First-principles data

BaH₆IrK in F4̄3m was studied in HSE06, where its computed minimum direct band gap equals 4.48 eV.

Within r2SCAN, O₈Pt₃Zn₂ in P2/m is found to have a calculated density of 9.20 g/cc, an E_hull (compound itself excluded from the hull) of 67 meV atom⁻¹ and a cohesive energy of 4.17 eV/atom.

layered perovskite F₄K₂Ni was studied in r2SCAN+U, where its volume equals 15.0 Å3/atom. When it is measured, the volume is 15.06 Å³/atom (diffraction).

Within r2SCAN, GeMgO₃ in Ibca (remark: or more) is found to have a hole effective mass in the heaviest direction of 50 m_e.

Within r2SCAN+rVV10, from the optical spectrum, Bi₂La₃Sb₃Sc in P6₃/mcm (wavelength: 633, thickness: 10) is found to have a Drude plasma frequency of 3.73 eV.

Within r2SCAN+rVV10, AuO₂Sc in P6₃/mmc is found to have a net magnetization of 0.00 μ_B/atom.

Be2Br3F in P-31m was studied in HSE06, where its computed energy gap equals 6.51 eV.

Hg₂Mg₂Zn in P4/m was studied in r2SCAN, where its calculated density equals 8.75 g/cc, its cohesive energy equals 1.27 eV/atom and its electronic density of states at the Fermi level N(EF) equals 0.297 per eV per atom.

Within r2SCAN, BrLa₃O₄ in Cm is found to have a computed energy gap of 3.95 eV.

Within r2SCAN+rVV10, CsCl-type RuV (non-spin-polarized) is found to have a calculated density of 9.55 g/cc, a cohesive energy of 6.09 eV/atom and an electronic density of states at the Fermi level N(EF) of 1.47 per eV per atom.

trigonal Na₄O₁₂Ti₅ was studied in r2SCAN, where its calculated density equals 3.73 g/cc, its E_hull (compound itself excluded from the hull) equals -14 meV atom⁻¹ and its cohesive energy equals 5.93 eV/atom.

CdAs2 in I4122 was studied in r2SCAN, where its volume equals 25.4 Å3/atom.

Within r2SCAN+rVV10, O₃PbTe in P2₁/m is found to have a lowest zone-centre optical mode frequency of 37 cm-1 and a highest phonon frequency at Γ with the non-analytical term correction of 747 cm-1.

Within HSE06, CLi₄N₂S in P4/mmm is found to have a computed minimum direct band gap of 4.39 eV.

YTe in P63/mmc was studied in r2SCAN, where its net magnetization equals 0.00 μ_B/atom.

Sr2LuBiO6 in P21/c was studied in r2SCAN, where its volume equals 14.5 Å3/atom.

Within r2SCAN, Ba₄Ga₂Pt in P3̄m1 is found to have a net magnetization of 0.00 μ_B/atom.

Within G0W0@r2SCAN (with r2SCAN's spin-orbit coupling added), AuKS₅ in Ibam is found to have a computed minimum direct band gap (G0W0+SOC) of 3.08 eV and a computed difference between the direct and fundamental band gaps (G0W0+SOC) of 0.04 eV.

Within PBEsol with the coupling to phonons, CuAu3 in Pm-3m is found to have a γ of 3.39 mJ/(mol K²).

Within r2SCAN+D3, BaCl₄Ga₂ in P4/mmm is found to have a net magnetization of 0.00 μ_B/atom.

RaZrO3 in Pm-3m was studied in DD-r2SCANH with spin-orbit coupling, where its DD-r2SCANH minimum direct gap minus fundamental gap equals 0.01 eV.

Within r2SCAN, LiMgNb3O9 in P3c1 is found to have a computed energy gap of 3.82 eV.

AcCsHg₄ in P6/mmm was studied in phonons alone in r2SCAN, at 300 K, where its electron MFP at room temperature from r²SCAN equals 5.1 nm.

Within r2SCAN+rVV10, from the optical spectrum, Zr4Si3Sb5 in P-4m2 is found to have a Drude plasma frequency of 3.83 eV.